{"formula": "chalcopyrite P₂SnZn", "sg": "No. 122", "xc": "r2SCAN+D3", "εs": 12.6, "experiment": "static permittivity = 10 (chalcopyrite, 300 K)"}
{"formula": "eulytite-type Bi₄Ge₃O₁₂", "xc": "revPBE", "εs": 16.1, "experiment": "static permittivity = 16 (cubic, single crystal, clamped)"}
{"formula": "alpha-BiNbO₄", "xc": "revPBE", "εs": 44.9, "experiment": "static permittivity = 41.5 (ceramic, microwave, with 0.4 wt% B2O3 sintering aid, sintered 960 C)"}
{"formula": "monoclinic B₂BaCuO₅", "sg": "No. 5", "xc": "RPBE", "εs": 11.1, "experiment": "static permittivity = 7.3 (ceramic, microwave frequency)"}
{"formula": "orthorhombic CaO₆Ta₂", "xc": "PBEsol", "εs": 39.4, "experiment": "CaO6Ta2 (phase not stated): static permittivity = 21.2 (ceramic, microwave frequency)"}
{"formula": "orthorhombic barium iron fluoride BaFeF₄", "sg": "No. 36", "xc": "PBE+D3", "εs": 12.8}
{"formula": "calcite CaCO3", "sg": "R-3c", "xc": "PBE0", "εs": 7.8, "experiment": "static permittivity = 8 (calcite, 300 K)"}
{"formula": "NaCl-type IRb", "xc": "r2SCAN0", "εs": 4.8, "experiment": "static permittivity = 4.55 (4.2 K)"}
{"formula": "Ge", "xc": "HSEsol", "εs": 15.4, "experiment": "static permittivity = 16 (n-type)"}
{"formula": "brown phase BaCuNd₂O₅", "xc": "PBE+D3", "εs": 23.3, "experiment": "static permittivity = 22.1 (ceramic, microwave frequency)"}
{"formula": "rock-salt LiBr", "sg": "Fm-3m", "xc": "HSE06+D3", "εs": 11.4, "experiment": "static permittivity = 13.25 (tabulated)"}
{"formula": "indium phosphide InP", "xc": "PBE+D3", "εs": 14.1, "experiment": "static permittivity = 12.5 (cubic, 298 K)"}
{"formula": "tetragonal KN₃", "xc": "r2SCANh", "εs": 5.2, "experiment": "static permittivity = 6.9"}
{"formula": "Bi4O3(BO3)2", "sg": "P21/c", "xc": "PBEsol", "εs": 34.6}
{"formula": "YIG (Fe₅O₁₂Y₃)", "xc": "PBE+U", "εs": 19.7, "experiment": "static permittivity = 15 (garnet, ceramic)"}
{"formula": "triclinic BaO₇P₂Zn", "sg": "No. 2", "xc": "HSEsol", "εs": 8.7}
{"formula": "α-NbO₂", "xc": "r2SCAN+D3", "εs": 31.4, "experiment": "static permittivity = 17.5 (low-temperature tetragonal, along c, 298 K, IR reflectance oscillator fit)"}
{"formula": "potassium chloride KCl", "xc": "BLYP", "εs": 5.8, "experiment": "static permittivity = 4.84 (NaCl type)"}
{"formula": "YAG (Al₅O₁₂Y₃)", "xc": "B3LYP", "εs": 11.6, "experiment": "static permittivity = 10.6 (garnet)"}
{"formula": "danburite (B₂CaO₈Si₂)", "xc": "HSEsol", "εs": 6.9, "experiment": "static permittivity = 6.74 (by parallel-plate capacitance, on a single crystal)"}
{"formula": "B4C", "sg": "Cm", "xc": "r²SCAN", "εs": 7.8, "experiment": "B4C (rhombohedral, R-3m): static permittivity = 10"}
{"formula": "monoclinic barium neodymium titanium oxide BaNd₂Ti₃O₁₀", "sg": "No. 11", "xc": "r²SCAN", "remark": "it relaxed far from the starting structure", "εs": 95.8, "experiment": "BaNd2Ti3O10 (phase not stated): static permittivity = 60 (ceramic, at 4.2 GHz)"}
{"formula": "ilmenite NiO₃Ti", "xc": "PBE+U", "εs": 20.9, "experiment": "static permittivity = 18 (ceramic)"}
{"formula": "Na2W2O7", "sg": "Cmce", "xc": "PBEsol", "εs": 9.2, "experiment": "static permittivity = 8.1 (ceramic, microwave frequency)"}